Simulation summary

Compound & Space group & Case & Theory & Remark & Result & experiment \\
\hline
Ca3NBi & P63/mmc & - & r2SCAN+D4+SOC & - & computed electronic band gap 0.66 eV & - \\
alpha-Sn & Fd-3m & +0.5% biaxial strain in the (110) plane & DFT (LDA) & - & computed electronic band gap 0.00 eV & unstrained Sn (α (gray tin), Fd-3m): band gap 0.0 eV (zero-gap) \\
SnGe4Se4Te & R3m, rhombohedral & under biaxial strain of +0.75% in the (0001) plane & DFT-r2SCAN & without LO-TO splitting & ω_max(Γ) 199 1/cm & - \\
Co4Ni2AlIn5 & I4/mmm, tetragonal & - & DFT-HSE06 & - & volume per atom 14.2 Å^3/atom & - \\
TiPt2Cu & I4/mmm & - & r2SCAN+SOC & - & formation energy from the elements -0.81 eV atom⁻¹ & - \\
PbSi4O9 & C2, monoclinic & - & DFT-r2SCAN & - & lowest zone-centre optic mode frequency (negative when imaginary) 56.50 1/cm; average ε∞ 3.295; mean long-wavelength refractive index 1.815 & - \\
MnGe & P6/mmm, hexagonal & at the lattice parameters of MnSn & DFT-PBEsol & without LO-TO splitting & ω_max(Γ) 217 1/cm & - \\
AuGaO2 & R-3m & - & DFT-HSE06 & - & a 3.014 Å; cell length c 18.36 Å; mass per unit volume 10.30 g/cm^3; nearest-neighbor distance averaged over all atoms 2.019 Å; shortest O nearest-neighbour distance 1.999 Å; longest O bond length in the first coordination shell 2.078 Å & - \\
Ag2NaInBr4 & P2/m, monoclinic & - & DFT-HSE06 & - & volume per atom 28.3 Å^3/atom & - \\
BaHSCl & P63mc & - & DFT-r2SCAN & - & volume per atom 26.4 Å^3/atom & - \\
ZnAt2 & P42/nmc, tetragonal & - & rVV10 & - & lowest zone-centre optic mode frequency (negative when imaginary) 22.95 1/cm & - \\
Fe2Pd7 & Fmmm, orthorhombic & - & DFT-HSE06 & - & net magnetic moment μ 1.04 μ_B/atom & - \\
GaAl3InBAs6 & Cm, monoclinic & - & DFT (LDA) & doubtful: the gap is so narrow that the bands may be inverted & me* 0.08 mₑ & - \\
body-centered cubic K & - & - & HISS & - & D(E) averaged from about 0.2 eV below to about 0.2 eV above EF 0.668 states/eV per atom; average band velocity magnitude at EF 9.440 10⁵ m/s & - \\
WVGeSi3 & Amm2, orthorhombic & - & PET-MAD-S 1.6 (machine-learned potential) & - & Voigt–Reuss–Hill shear modulus 152.1 GPa; Hill Young's modulus EH 357.3 GPa; Poisson's ratio (Voigt–Reuss–Hill average) 0.175; isotropic aggregate VP 6.893 km s⁻¹; transverse elastic wave velocity in the polycrystal 4.328 km s⁻¹; Debye temperature ΘD from the average sound velocity 598.1 K & - \\
BaLa3Al8 & P3m1, trigonal & - & DFT-HSE06 & - & computed electronic band gap 0.00 eV & - \\
CuInS2 & Pmn21, orthorhombic & - & DFT-r2SCAN & - & lowest zone-centre optic mode frequency (negative when imaginary) 53.34 1/cm; κl,avg (300 K) 3.536 W/m·K; isotopically pure lattice thermal conductivity κ_pure at 300 K, averaged over x, y and z 3.544 W/m·K & CuInS2 (chalcopyrite, I-42d): thermal conductivity 0.037 W/(cm K), or 3.7 W/(m K) \\
MgAl2Se4 & I-42m, tetragonal & - & r2SCAN+D3(BJ) & without LO-TO splitting & ω_max(Γ) 422 1/cm & - \\
NbFeSb & F-43m & -3% biaxial strain in the (001) plane, other dimensions held & M11 & - & computed electronic band gap 5.82 eV & unstrained NbFeSb (F-43m): band gap 0.41 eV (room-temperature FTIR reflectance) \\
ScCuAl2 & P4/mmm & - & PET-OMat-S (machine-learned potential) & - & lowest zone-centre optic mode frequency (negative when imaginary) 115.7 1/cm & - \\
In4PAs2Sb & R3m, rhombohedral & - & MACE-MPA-0 (machine-learned potential) & - & compression modulus 50 GPa & - \\
Sc2BrCl5 & P1, triclinic & - & r2SCAN+D3(BJ) & - & harmonic average of the effective mass of holes over crystal directions 2.061 mₑ; highest zone-center phonon frequency of the computed cell 351.9 1/cm; ΔE_mix vs. R-3 ScBr3 and R-3 ScCl3 1.967 meV atom⁻¹ & - \\
VRh2Pd & P4/mmm, tetragonal & - & DFT-PBEsol & - & computed electronic band gap 0.00 eV & - \\
LaMnSi & P4/nmm & on the lattice of LaMnGe & DFT-PBEsol & without LO-TO splitting & ω_max(Γ) 346 1/cm & - \\